Crystal, Space group, lab value, Theory, Atomic volume [Å³/atom]
TiGe3Se6, R3, -, r2SCAN+rVV10, 24.1
CrPd, Cmcm, -, r²SCAN, 14.8
AgSbTe3, R-3m, -, r2SCAN+rVV10, 28.2
RuRe2B6, Cmcm, -, r²SCAN, 9.0
BaGeAs8O12F6, P2/m, -, HSE, 17.9
GaCa4Se3, Cmcm, -, r²SCAN, 26.2
TlSb3S5, P2_1/c, volume = 25.59 Å³/atom (diffraction), r2SCAN+rVV10, 25.8
ScHf4N4, I4/m, -, r²SCAN, 12.9
BiIn2Te, P4/mmm, -, GGA-PBEsol, 29.5
Mo4TaTiSc4C10, R-3m, -, r²SCAN, 11.0
AlHF2, Cc, -, r²SCAN, 10.2
SnSeS, P-3m1, -, r2SCAN+rVV10, 24.7